Calculated properties

PBE run on spinel cobalt orthosilicate, under biaxial strain of +0.5% in the (001) plane finished: magnetic moment = 0.86 μB per atom
MACE-MPA-0 (machine-learned potential) run on CdZnS2 (space group P-4m2), P222-ordered finished: volume = 23.0 Å³ per atom
PBEsol run on Ga6InN7 (space group R-3m), on the lattice of Sc6InN7 (remark: doubtful) finished: density of states within about 0.4 eV of the Fermi level = 0.093 states/eV per atom
PBE run on Ga3ScO6 (space group Cm) (remark: doubtful) finished: hole mass (harmonic mean over directions) = 1.067 m_e
WC run on fluorite-type nickel disilicide, +2% (111) biaxial strain, out-of-plane dimension fixed finished: density of states within about 0.2 eV of the Fermi level = 0.319 states/eV per atom, mean Fermi velocity = 6.832 10⁵ m/s
LDA run on Pb2MgSeTe2 (space group I4mm) finished: calculated band gap = 0.16 eV
r2SCAN run on Cd3ZnS4 (space group P-43m) finished: volume = 23.7 Å³ per atom
PET-OMAD-S (machine-learned potential) run on MoReS2Te2 (space group Imm2), +2% (001) biaxial strain, out-of-plane dimension fixed finished: energy relative to the unstrained cell = 7.728 meV/atom, mean in-plane stress, positive in tension = 2.750 GPa
PBE+D3(BJ) run on WTiSSe3 (space group P3m1) finished: lattice constant a = 3.314 Å, lattice constant c = 12.44 Å, density = 7.025 g/cm³, mean distance to the nearest neighbour = 2.499 Å, shortest distance from Se to its first shell of neighbours = 2.525 Å, longest distance from Se to its first shell of neighbours = 2.552 Å
r2SCAN run on dilead molybdate (Pb2MoO5) (space group C2/m) finished: volume = 17.5 Å³ per atom; vs measured: volume 17.19 Å³/atom (293 K, diffraction)
PBEsol run on ScGaGeSiO7 (space group P1), -3% biaxial strain in the (001) plane (remark: without LO-TO splitting) finished: highest zone-center phonon = 1036 cm⁻¹
rev-vdW-DF2 run on platinum(II) sulfide (PtS) (space group P4_2/mmc), under biaxial strain of -1.5% in the (100) plane finished: energy relative to the unstrained cell = 8.051 meV/atom, mean in-plane stress, positive in tension = -4.744 GPa
r2SCAN run on Li2BiSbS4 (space group Pmma), external pressure of 1.5 GPa finished: lattice constant a = 5.512 Å, lattice constant b = 5.322 Å, lattice constant c = 11.05 Å, density = 4.845 g/cm³, mean distance to the nearest neighbour = 2.661 Å, change in volume = -2.229 %
r2SCAN run on Hg6SeTe5 (space group P2/m) finished: density of states within about 0.4 eV of the Fermi level = 0.291 states/eV per atom
r2SCAN run on titanium nitride (TiN) (space group Fm-3m), using the HfN cell parameters finished: density of states within about 0.2 eV of the Fermi level = 0.554 states/eV per atom, mean Fermi velocity = 5.754 10⁵ m/s
PBE run on γ-titanium aluminide, external pressure of 6 GPa finished: change in volume = -4.680 %
PBEsol run on AgTaS3 (space group R3c) finished: volume = 19.6 Å³ per atom; vs measured: AgTaS3 (Cmc21): volume 18.39 Å³/atom (diffraction)
PET-OMat-S (machine-learned potential) run on PbSi2C3 (space group I-4m2) finished: formation energy = 0.45 eV per atom
SevenNet-0 (machine-learned potential) run on NaBiNb2O6 (space group P4/mmm), at 10 GPa finished: volume = 12.6 Å³ per atom
PBEsol run on Sn (space group P6/mmm) finished: density = 7.342 g/cm³, mean distance to the nearest neighbour = 3.001 Å, lattice constant a = 3.214 Å, lattice constant c = 3.001 Å, mean distance from the Sn site to its 8 nearest neighbours = 3.161 Å; vs measured: Sn (white (β), I41/amd): density 7.28 g/cm³ (298 K)
LDA run on SbFeO2F2 (space group C2/c), at 6 GPa finished: magnetic moment = 0.00 μB per atom
PBE+D3(BJ) run on YLuCl6 (space group C2), uniaxial strain ∥ [100]: +0.5% finished: lattice constant a = 6.803 Å, lattice constant b = 11.65 Å, lattice constant c = 6.378 Å, density = 3.348 g/cm³, mean distance to the nearest neighbour = 2.601 Å, shortest distance from Cl to its first shell of neighbours = 2.595 Å
AM05 run on RhCo3 (space group R-3m) finished: magnetic moment = 1.46 μB per atom
r2SCAN run on KLaTi2O6 (space group Fm-3m) (remark: without LO-TO splitting) finished: highest zone-center phonon = 843 cm⁻¹
GW (G₀W₀@PBE) run on wurtzite magnesium oxide (space group P6_3mc), external pressure of 6 GPa finished: calculated band gap = 5.95 eV; vs measured: MgO (Fm-3m) at ambient pressure: band gap 7.7 eV (direct, optical)
r2SCAN run on AlB2N3 (space group Cm), uniaxial strain ∥ [001]: +2% finished: energy relative to the unstrained cell = 2.029 meV/atom, uniaxial stress, positive in tension = 4.133 GPa
PBEsol run on ScMn2AlC (space group P4/mmm), ISPIN = 1 finished: volume = 12.4 Å³ per atom
rev-vdW-DF2 run on Ta2Si4C5 (space group R-3m) (remark: doubtful: it includes the strain energy of another functional's geometry) finished: formation energy = -0.07 eV per atom
PBEsol run on sodium hexafluorobismuthate (NaBiF6) (space group Fm-3m), using the NaSbF6 cell parameters finished: static dielectric constant = 3.8
PBEsol run on WReO6 (space group P4/mmm), uniaxial strain ∥ [001]: +1% finished: mean transverse strain = -0.069 %
PBEsol run on zinc-blende ZnS, external pressure of 2 GPa finished: volume = 19.1 Å³ per atom; vs measured: ZnS (F-43m) at ambient pressure: volume 19.09 Å³/atom (diffraction)
LDA run on CrB-type YGe finished: lowest optical phonon at the zone centre (negative if imaginary) = 110.9 cm⁻¹